{"formula": "VLi3Se4", "sg": "P-43m", "xc": "PET-OMat-S (machine-learned potential)", "longitudinal wave speed cL in a polycrystal [km s⁻¹]": 2.381, "transverse wave speed cT in a polycrystalline solid [km s⁻¹]": 1.253, "Debye temperature from elastic constants [K]": 134.3}
{"formula": "CaRh3SiGe", "sg": "P-6m2", "xc": "HISS+SOC", "computed band gap Eg [eV]": 0.00}
{"formula": "Al2Zn2Se5", "sg": "P-3m1", "xc": "HSE06+D3", "cell volume per atom [Å³/atom]": 22.4}
{"formula": "Ag4V", "sg": "C2/m", "xc": "DFT-PBEsol", "heat of formation [eV/atom]": 0.24}
{"formula": "Ir4Zr3HfAs4", "sg": "P-43m", "xc": "BEEF-vdW", "compression modulus [GPa]": 151}
{"formula": "SiSe2 (silicon(IV) selenide)", "sg": "P63mc", "expt.": "SiSe2 (Ibam): volume 28.28 Å³/atom (diffraction)", "xc": "r2SCAN+rVV10", "cell volume per atom [Å³/atom]": 21.7}
{"formula": "In4Ag2Y", "sg": "P4/mmm", "xc": "hybrid DFT (HSE06)", "mean density of states in a window of roughly ±0.2 eV centred on EF [states/eV per atom]": 0.362}
{"formula": "Nb2TiMo", "sg": "Fm-3m", "expt.": "Nb2TiMo (alloy, Im-3m): Debye temperature 322 K (calorimetric, T^3 term of low-temperature heat capacity)", "xc": "SevenNet-0 (machine-learned potential)", "longitudinal wave speed cL in a polycrystal [km s⁻¹]": 4.860, "transverse wave speed cT in a polycrystalline solid [km s⁻¹]": 0.969, "Debye temperature from elastic constants [K]": 127.8}
{"formula": "FeLaSr2O6", "sg": "Fm-3m", "xc": "r2SCANh", "remark": "not the ground state", "largest local magnetic moment (spin contribution) [Bohr magnetons]": 2.824}
{"formula": "TiAg2CdS4", "sg": "I-4", "case": "with the lattice vectors of MgAg2TiS4", "xc": "RS-DDH+SOC", "computed band gap Eg [eV]": 2.03}
{"formula": "TaTiSi4", "sg": "F222", "xc": "DFT (r2SCAN)", "cell volume per atom [Å³/atom]": 14.2}
{"formula": "ZnAu2GeS3Te", "sg": "Cm", "xc": "SevenNet-0 (machine-learned potential)", "remark": "doubtful: it relaxed to a cell whose proportions differ from the given one's by over 8%", "lowest Γ-point phonon frequency excluding acoustic modes (imaginary reported as negative) [cm⁻¹]": 30.70}